First-principles data

We ran isotropic Eliashberg theory in PBEsol on orthorhombic LiRh3 (space group Imm2, No. 44) and found that its superconducting temperature by isotropic Eliashberg theory is 0.3 K.
We ran isotropic Eliashberg theory in PBEsol on tetragonal PdCuBe2 (space group P4/mmm, No. 123) and found that its superconducting temperature by isotropic Eliashberg theory is 0.1 K.
When tetragonal LaPtGa3 (space group I4mm, No. 107) is calculated with isotropic Eliashberg theory in PBEsol, the superconducting temperature by isotropic Eliashberg theory is 0.8 K.
When orthorhombic MoGaB (space group Cmcm, No. 63) is calculated with isotropic Eliashberg theory in PBEsol, the superconducting temperature by isotropic Eliashberg theory is 0.0 K.
We ran isotropic Eliashberg theory in r2SCAN on orthorhombic MgZr6CdAl2 (space group Cmmm, No. 65) and found that its superconducting temperature by isotropic Eliashberg theory is 2.0 K.
When orthorhombic LiN (space group Immm, No. 71) is calculated with isotropic Eliashberg theory in r2SCAN, the superconducting temperature by isotropic Eliashberg theory is 0.0 K.
In the lab, Ti3Sb (Pm-3n) shows a superconducting temperature of 5.8 K. When Ti3Sb (space group Pm-3n) is calculated with isotropic Eliashberg theory in PBEsol, the superconducting temperature by isotropic Eliashberg theory is 19.9 K.
We ran isotropic Eliashberg theory in PBEsol on hcp MoH and found that its superconducting temperature by isotropic Eliashberg theory is 1.8 K.
When orthorhombic NaCaC2 (space group Imm2, No. 44) is calculated with isotropic Eliashberg theory in PBEsol, the superconducting temperature by isotropic Eliashberg theory is 0.0 K.
When orthorhombic NaRaAu (space group Cmcm, No. 63) is calculated with isotropic Eliashberg theory in PBEsol, the superconducting temperature by isotropic Eliashberg theory is 0.0 K.
We ran isotropic Eliashberg theory in r2SCAN on ZrAlSi (space group Cmcm) and found that its superconducting temperature by isotropic Eliashberg theory is 0.8 K.
When LuRu2Si2 (space group I4/mmm) is calculated with isotropic Eliashberg theory in PBEsol, the superconducting temperature by isotropic Eliashberg theory is 0.0 K.
Measurements on CaC6 (R-3m) find a superconducting temperature of 11.5 K (highest reported value). We ran isotropic Eliashberg theory in r2SCAN on rhombohedral CaC6 (space group R-3m, No. 166) and found that its superconducting temperature by isotropic Eliashberg theory is 13.0 K.
When orthorhombic Zr3CdAl (space group Cmmm, No. 65) is calculated with isotropic Eliashberg theory in PBEsol, the superconducting temperature by isotropic Eliashberg theory is 1.6 K.
We ran isotropic Eliashberg theory in PBEsol on tetragonal Zr2NbIn (space group P4/mmm, No. 123) and found that its superconducting temperature by isotropic Eliashberg theory is 4.4 K.
When orthorhombic CaCoGe2 (space group Cmcm, No. 63) is calculated with isotropic Eliashberg theory in PBEsol, the superconducting temperature by isotropic Eliashberg theory is 2.5 K.
When orthorhombic PtCuBe (space group Cmcm, No. 63) is calculated with isotropic Eliashberg theory in r2SCAN, the superconducting temperature by isotropic Eliashberg theory is 0.0 K.
When rhombohedral ScZrMoTc3 (space group R3m, No. 160) is calculated with isotropic Eliashberg theory in r2SCAN, the superconducting temperature by isotropic Eliashberg theory is 8.2 K.
As measured, La2C3 (Pu2C3 type, I-43d) has a superconducting temperature of 13.2 K. When La2C3 (space group C2/m) is calculated with isotropic Eliashberg theory in PBEsol, the superconducting temperature by isotropic Eliashberg theory is 4.7 K.
When Ti2Cd (space group I4/mmm) is calculated with isotropic Eliashberg theory in PBEsol, the superconducting temperature by isotropic Eliashberg theory is 0.4 K.
When B2 ZrRu (space group Pm-3m) is calculated with isotropic Eliashberg theory in PBEsol, the superconducting temperature by isotropic Eliashberg theory is 0.0 K.
We ran isotropic Eliashberg theory in PBEsol on trigonal PdAg2H2 (space group P-3m1, No. 164) and found that its superconducting temperature by isotropic Eliashberg theory is 1.3 K.
We ran isotropic Eliashberg theory in PBEsol on Ca3Au5 (space group P-62m) and found that its superconducting temperature by isotropic Eliashberg theory is 0.0 K.
When cubic NaLuRhH6 (space group F-43m, No. 216) is calculated with isotropic Eliashberg theory in r2SCAN, the superconducting temperature by isotropic Eliashberg theory is 0.6 K.